HSEsol predicts that CaEuPdPtGe6 (Amm2) has a V/N of 19.5 A^3/atom.
LDA gives PtSBr2 (P21/m, #11) (ε_biax = -1% in the (100) plane) a V/N of 22.3 A^3/atom.
GGA-PBEsol gives KMgBN2 (I-4m2, #119) a V/N of 18.3 A^3/atom.
GGA-PBEsol predicts that LiO8 (C2) (-0.8% biaxial strain in the (001) plane) has a V/N of 10.1 A^3/atom.
LDA predicts that Zr3AlC2 MAX phase has a V/N of 15.4 A^3/atom.
MACE-MPA-0+D3(BJ) (machine-learned potential) predicts that α-oxygen (O) (pressure: 1.5 GPa) has a V/N of 17.2 A^3/atom.
PET-OMAD-S (machine-learned potential) predicts that Au2SnSb2 (C2/m, #12) has a V/N of 23.5 A^3/atom.
r²SCAN predicts that AsGa2Al2N5 (R3m) has a V/N of 11.8 A^3/atom.
GGA-PBEsol gives zirconium(IV) nitride (R-3m, #166) (ε_biax = +0.8% in the (0001) plane) a V/N of 12.1 A^3/atom. Experiment gives unstrained Zr3N4 (I-43d) a volume of 10.94 Å³/atom (diffraction).
HSE06+D3(BJ) predicts that CCl2F2 (Fdd2) has a V/N of 20.6 A^3/atom.
HSE predicts that MgSnAs2 (Pna21, #33) has a V/N of 27.7 A^3/atom.
GGA-PBEsol predicts that NaSrCaInBr6 (R3, #146) has a V/N of 33.9 A^3/atom.